crystal	space group	case	theory	mean atomic volume [Å^3/atom]	observed
KO₂Sb	R3̄m	-	RPBE	17.9	-
Ti2Nb3Mo3	Pmm2	+1.2% biaxial strain in the (010) plane	GGA-PBE	16.9	-
AsIn₂Sb	P3m1	-	PBE+D4	32.0	-
Mo₃NbS₃Se₂Te₃	Pm	-	PBE+D3(BJ)	20.7	-
zirconium titanium silicide (ZrTi₃Si₈)	Amm2	ε_[010] = +0.8%, uniaxial	GGA-PBEsol	14.6	-
w-AlN	-	-	SCAN	10.3	volume 10.43 Å³/atom (diffraction)
Pt	Fm-3m	-	EAM (force field)	15.1	volume 15.08 Å³/atom (diffraction)
FeCoB2	P21/m	+1.5% uniaxial strain along [001]	GGA-PBEsol	7.7	-